First-principles data

PET-OMat-S (machine-learned potential) predicts that monoclinic Hf4Si3Ge (space group P2/m, monoclinic) has an average volume per atom of 18.1 Å3/atom. DFT-PBEsol predicts that hexagonal FeSb (space group P63/mmc, hexagonal) has a net spin moment of 0.57 μB per atom. DFT (LDA) predicts that rhombohedral ScInO3 (space group R-3, rhombohedral) has a ΔEf of -2.86 eV per atom. SevenNet-0 (machine-learned potential) predicts that rhombohedral FeBi2SnO6 (space group R3, rhombohedral) has a bulk modulus B of 83 GPa. PBE+D3(BJ) gives hexagonal TaMoS4 (space group P-6m2, hexagonal) (-1% (0001) biaxial strain) an average volume per atom of 17.7 Å3/atom. DFT-PBEsol gives monoclinic MgScSe2I (space group P2/m, monoclinic) a Sc-site bond length averaged over the 4 nearest neighbours of 2.630 angstrom. DFT-PBEsol gives cubic TaNb3 (space group Fm-3m, cubic) a bulk modulus B of 189 GPa. DFT (LDA) predicts that monoclinic VCuBr2F (space group P2/m, monoclinic) (pressurized to 5 GPa) has a net spin moment of 0.60 μB per atom. HSE06@PBE gives monoclinic Hf2Sn2S7Se (space group Cm, monoclinic) (+1% (001) biaxial strain) a calculated smallest valence-to-conduction band gap at the same k-point of 1.002 eV. DFT-r2SCAN gives monoclinic Sc2In2AlN5 (space group C2/m, monoclinic) ([010] axis strained uniaxially by +0.75%) a calculated Eg of 1.96 eV. DFT-PBE predicts that monoclinic SnWS5 (space group C2, monoclinic) (+4.5% shear, axes [010] and [100]) (remark: doubtful: the cells may differ in a second way, such as a distortion that only some of them made, so their differences needn't come from the stated change) has a hole effective mass mh* harmonically averaged over directions of 0.951 m_0. rev-vdW-DF2 gives tetragonal PtS (+3% (100) biaxial strain) a wavenumber of the lowest-lying optical phonon at the Brillouin zone centre (negative if imaginary) of 99.44 cm⁻¹. Experimentally, unstrained GaAs (F-43m) has a highest zone-centre phonon of 267.5 cm⁻¹ (zone-centre TO phonon). GFN1-xTB (tight binding) gives zincblende GaAs (-1.6% (001) biaxial strain) (remark: without LO-TO splitting) a highest phonon wavenumber at q = 0 (without LO–TO splitting) of 220 cm⁻¹. MACE-MPA-0 (machine-learned potential) gives rhombohedral Sc3BiO6 (space group R32, rhombohedral) (R3 chemical order, 38% hetero-pairs) a ΔEf of -3.06 eV per atom. DFT-PBE predicts that trigonal Ga3NSb2 (space group P3m1, trigonal) has an average volume per atom of 23.8 Å3/atom. SevenNet-l3i5 (machine-learned potential) predicts that TlBiOSe (space group P4/mmm) has a bulk modulus B of 71 GPa. Experiment gives unstrained BaTiO3 (P4mm) an electronic permittivity of 5.76 (approximate, square of visible refractive index 2.4) and a size of the birefringence of 0.064 (single crystal, at 600 nm). Experiment gives unstrained BaTiO3 (perovskite, P4mm) a refractive index of 2.4. DFT-PBE gives tetragonal BaTiO3 (+0.75% (001) biaxial strain) a wavenumber of the lowest-lying optical phonon at the Brillouin zone centre (negative if imaginary) of -180.8 cm⁻¹, an ε∞ (isotropic average) of 5.915, a static refractive index n(0) averaged over directions of 2.432 and a birefringence (ne − no) of -0.211. PET-OMAD-S (machine-learned potential) predicts that ZrCo6Ge6 (space group P6/mmm) (+2.25% shear strain between [0001] and [1-100]) has an E(ε) − E(0) of 1.593 meV/atom and a σ_shear of 1.770 GPa. Experiment gives unstrained TiN (rock-salt (B1), Fm-3m) a band gap of 0 eV (a metal, no gap). revPBE gives osbornite (TiN) (+3.6% biaxial strain parallel to (001), zero out-of-plane strain) a calculated Eg of 0.00 eV. DFT-r2SCAN gives tetragonal Bi2TiAlO6 (space group P4/mmm, tetragonal) an average volume per atom of 11.5 Å3/atom. DFT-r2SCAN gives orthorhombic Pb4C3Ge (space group Amm2, orthorhombic) (-3% biaxial strain parallel to (010), zero out-of-plane strain) an average nearest-neighbor distance ⟨dNN⟩ of 2.326 angstrom, a shortest C nearest-neighbour distance of 2.265 angstrom and a longest C bond length in the first coordination shell of 2.428 angstrom. DFT-PBE gives tetragonal Al2Rh (space group P4/mmm, tetragonal) (remark: without LO-TO splitting) a highest phonon wavenumber at q = 0 (without LO–TO splitting) of 357 cm⁻¹. DFT-PBE gives tetragonal Fe2ZrSi2 (space group I4/mmm, tetragonal) (-2.4% (001) biaxial strain) a calculated Eg of 0.00 eV. Measurements on Al0.75Ga0.25N (alloy, wurtzite, P63mc) find a band gap of 5.25 eV (film, 300 K, deep-UV photoluminescence). DFT-r2SCAN predicts that monoclinic GaAl3N4 (space group Pm, monoclinic) (+1% (010) biaxial strain) has a calculated smallest valence-to-conduction band gap at the same k-point of 3.943 eV.